Computed values

crystal & symmetry & system & functional & remark & result & lab value \\
\hline
GeSi$_{7}$ & No. 6 & neutral missing silicon atom (site 5 of 7), 32-atom supercell, Ge-rich conditions & SevenNet-l3i5 (machine-learned potential) & - & formation energy 2.33 eV & - \\
Ta$_{2}$O$_{5}$ (010) surface & No. 65 & 13.1 Å slab & PBE & - & theoretical lowest direct bandgap 1.931 eV & bulk Ta2O5 (Amm2): band gap 4.0 eV (powder, diffuse reflectance) \\
CaZn$_{2}$Ge$_{2}$ & No. 129 & - & LDA & doubtful: it includes the strain energy of another functional's geometry & formation enthalpy -0.38 eV atom⁻¹ & - \\
antiperovskite Y3TlC & Pm-3m & neutral Y-on-Tl antisite, 40-atom cell & PBEsol & doubtful & max. atomic spin moment m$_{s}$ 0.761 μ_B & - \\
InAlO$_{3}$ & No. 155 & - & LDA (VWN) & - & theoretical energy band gap 2.47 eV & - \\
AuCuSn$_{2}$ (11$\bar{2}$0) surface & No. 164 & 8.6 Å slab & PBE & - & E$_{vac}$ − E$_{F}$ 4.45 eV & - \\
In$_{2}$AlGaO$_{6}$ & No. 146 & neutral oxygen self-interstitial, vs. pure elements, 40 atoms/cell & r2SCAN+rVV10 & doubtful: it includes the strain energy of another functional's geometry & formation energy 2.15 eV & - \\
Hf$_{4}$WC$_{5}$ & No. 166 & neutral missing hafnium atom (site 2 of 2), vs. pure elements, 30 atoms/cell & SevenNet-l3i5 (machine-learned potential) & - & formation energy 7.92 eV & - \\
CoAl & - & (110) thin film, thickness of about 10 Å, with substitution of the outermost Al by Ti & PBEsol & - & mean density of states in a window of roughly ±0.2 eV centred on E$_{F}$ 0.975 states/eV per atom & - \\
MgTiO$_{3}$ & No. 12 & - & PBE & - & reciprocal of the direction-averaged inverse hole effective mass 2.268 mₑ & - \\
Ni$_{3}$Al$_{4}$ (001) surface & No. 12 & 4.5 Å slab & PBEsol & - & E$_{vac}$ − E$_{F}$ 4.51 eV & - \\
HfZrP2Cl2 & Pm & - & PET-OMat-S+D3(BJ) (machine-learned potential) & - & polycrystalline shear modulus in the Voigt-Reuss-Hill approximation 21.91 GPa; Young's modulus (Voigt–Reuss–Hill average) 53.95 GPa; polycrystalline Poisson's ratio ν (Hill average) 0.232 & - \\
nevskite (BiSe) & P-3m1 & S substituting for Se (site 1 of 3), 1 in 18 & r2SCAN+D3(BJ) & - & ΔE$_{sub}$ 0.01 eV & - \\
MgO (001) surface & - & 12.8 Å slab & HSE06@PBE & - & theoretical energy band gap 5.12 eV & bulk MgO (Fm-3m): band gap 7.7 eV (direct, optical) \\
AgIn (11$\bar{2}$0) surface & No. 156 & 7.8 Å slab & PET-OMAD-S (machine-learned potential) & - & surface energy per unit area 0.57 J/m² & - \\
Sn$_{2}$GeSiO$_{8}$ & No. 12 & - & PBEsol & doubtful: it includes the strain energy of another functional's geometry & formation enthalpy -1.95 eV atom⁻¹ & - \\